DFT results

r²SCAN predicts that orthorhombic Zn5SSe2Te2 (No. 44) has a unit cell dimension a of 4.108 Å, a b of 4.109 Å, a unit-cell parameter c of 28.77 Å, a D_calc of 5.280 g/cm3, an avg. NN distance rNN of 2.477 Å and a minimum first-shell distance around Te of 2.602 Å.
As measured, TiO2 (I41/amd) has a band gap of 3.3 eV (anatase, powder, UV-vis diffuse reflectance). mBJ predicts that anatase TiO2 has a calculated electronic band gap of 3.09 eV.
r²SCAN predicts that wurtzite Si0.5Ge0.5 (No. 186) (+1.2% biaxial strain parallel to (0001)) has a lowest zone-centre optic mode frequency (negative when imaginary) of 82.62 cm-1.
PBEsol gives alpha-Co2Si (spin polarisation off) a N(E) within ~0.4 eV of EF of 1.047 states/eV per atom.
When unstrained WO3 (P21/c) is measured, the volume is 13.24 Å³/atom (diffraction). PBEsol gives gamma-WO3 (+1% biaxial strain parallel to (001)) a V/N of 13.9 Å3/atom.
SevenNet-l3i5+D3(BJ) (machine-learned potential) gives monoclinic ordered InAs0.75Sb0.25 (No. 8) an E_f of -0.14 eV atom⁻¹.
LDA predicts that Al6N5P (P-6m2) has a direction-averaged hole mass mh (harmonic mean) of 1.541 m0.
r²SCAN gives cubic ordered K0.5Rb0.5Au (No. 225) (remark: without LO-TO splitting) a maximum zone-center phonon frequency (no LO-TO splitting) of 103 cm-1.
MACE-MPA-0 (machine-learned potential) predicts that cubic Mg7Hf (No. 225) (remark: without LO-TO splitting) has a maximum zone-center phonon frequency (no LO-TO splitting) of 236 cm-1.
PBE+U predicts that monoclinic Rb2V2OF10 (No. 13) has a highest spin moment of any atom of 0.000 μB.
PBEsol predicts that orthorhombic TiVGe2 (No. 47) has a longest Ge bond length in the first coordination shell of 2.929 Å.
PBEsol predicts that tetragonal BaSrZrTiO6 (No. 82) has a V/N of 13.2 Å3/atom.
PBEsol gives orthorhombic PtPdSi (No. 38) (+1.6% biaxial strain parallel to (001)) a N(E) within ~0.2 eV of EF of 0.223 states/eV per atom, an E_strained − E_unstrained of 4.182 meV/atom and a ⟨σ∥⟩ (tension positive) of 2.981 GPa.
In experiments on ZnO (P63mc) at ambient pressure, the volume is 11.80 Å³/atom (diffraction). SevenNet-l3i5 (machine-learned potential) predicts that BCT-ZnO (at 1.5 gigapascals) has a V/N of 12.8 Å3/atom.
PBEsol gives monoclinic Fe3NiSb4 (No. 10) (remark: doubtful) an E_f of -0.11 eV atom⁻¹.
SevenNet-l3i5 (machine-learned potential) gives rhombohedral InGaAl2S6 (No. 146) a B0 of 88 GPa.